We ran HSE06@PBE on 4H-SiC (10-10) (P63mc) (10.7 Å film, hydrogen-capped) and found that its theoretical lowest direct bandgap is 3.576 eV. In experiments on bulk SiC (cubic, F-43m), the smallest direct gap is 6.0 eV (300 K).
When a sheet of Bi3SbTe6 (Pm) (3 layers) is calculated with HSE06@PBE, the theoretical lowest direct bandgap is 0.643 eV.
We ran PBE0@PBE on a sheet of orthorhombic GeS (Pnma) (1 layer) and found that its theoretical lowest direct bandgap is 3.145 eV. As measured, bulk GeS (Pnma) has a smallest direct gap of 1.7 eV (single crystal, 20 K, photoreflectance).
When Al4N3P (11-20) (P3m1) (6.5 Å film) is calculated with DFT (r2SCAN), the theoretical lowest direct bandgap is 1.885 eV.
When GaAlO3 (11-20) (R3c) (9.7 Å film) is calculated with HSE06@PBE, the theoretical lowest direct bandgap is 4.123 eV. In the lab, GaAlO3 (alloy, R-3c) shows a band gap of 6.45 eV (film, XPS energy-loss onset).
When CaC2-II is calculated with hybrid DFT (HSE06), the theoretical lowest direct bandgap is 4.019 eV.
We ran HSE06@PBE on zinc-blende GaN and found that its theoretical lowest direct bandgap is 3.015 eV. Experiment gives GaN (F-43m) a band gap of 3.3 eV (zincblende, 0 K, direct).
When the (11-20) surface of La2O2Se (P-3m1) (4.0 Å film) is calculated with HSE06@PBE, the theoretical lowest direct bandgap is 3.724 eV.
When a sheet of YOI (P4/nmm) (2 layers) is calculated with DFT-LDA, the theoretical lowest direct bandgap is 3.634 eV.
We ran optB86b-vdW on the (11-20) surface of CaGaGeH (P3m1) (6.2 Å film) and found that its theoretical lowest direct bandgap is 0.539 eV.
When the (100) surface of CsRbSe (P4/nmm) (5.7 Å film) is calculated with HSE06@PBE, the theoretical lowest direct bandgap is 2.329 eV.
When a sheet of GeSb2Te4 (R3m) (1 layer) is calculated with hybrid DFT (HSE06), the theoretical lowest direct bandgap is 0.748 eV.
We ran PW91 on a sheet of GeSb2Se2Te2 (R3m) (2 layers) (remark: doubtful: the gap is so narrow that the bands may be crossed or inverted) and found that its theoretical lowest direct bandgap is 0.065 eV.
We ran LAK on InAlPAs (11-20) (R3m) (8.2 Å film) and found that its theoretical lowest direct bandgap is 2.027 eV.
When SnGeSi (110) (C2/m) (7.9 Å film, hydrogen-capped) is calculated with hybrid DFT (HSE06), the theoretical lowest direct bandgap is 2.756 eV.
We ran DFT (PBEsol) on Al2B2N3P (010) (Cm) (5.4 Å film) and found that its theoretical lowest direct bandgap is 1.847 eV.
We ran GLLB-SC on a sheet of CdI2-type MgI2 (2 layers) and found that its theoretical lowest direct bandgap is 6.595 eV.
When a sheet of WMoS2Se2 (Cm) (2 layers) is calculated with PBE0@PBE, the theoretical lowest direct bandgap is 2.550 eV. As measured, WMoS2Se2 (alloy, P63/mmc) has an optical gap of 1.74 eV (nanostructure, UV-Vis absorbance).
When the (110) surface of zinc-blende SiGe (F-43m) (17.7 Å film, hydrogen-capped) is calculated with DFT-LDA, the theoretical lowest direct bandgap is 0.738 eV.
We ran HSE06@PBE on BiSb3SeTe5 (Cm) and found that its theoretical lowest direct bandgap is 0.607 eV.
When MgZnO2 (R-3m) is calculated with DFT-LDA, the theoretical lowest direct bandgap is 2.765 eV. Measurements on MgZnO2 (alloy, P63mc) find a band gap of 4.5 eV (film).
We ran DFT (PBEsol) on Sc2O3 (0001) (R-3c) (9.4 Å film) and found that its theoretical lowest direct bandgap is 4.224 eV. As measured, bulk Sc2O3 (cubic, Ia-3) has a band gap of 6.0 eV.
We ran PBE0@PBE on B2 CsI (110) (15.9 Å film) and found that its theoretical lowest direct bandgap is 5.170 eV. Experimentally, bulk CsI (Pm-3m) has a band gap of 6.2 eV.
When a (11-20) film of InBP2 (about 7 Å thick (on the ordered crystal's own axes), with Sb for the outermost P) is calculated with DFT-LDA, the theoretical lowest direct bandgap is 0.598 eV.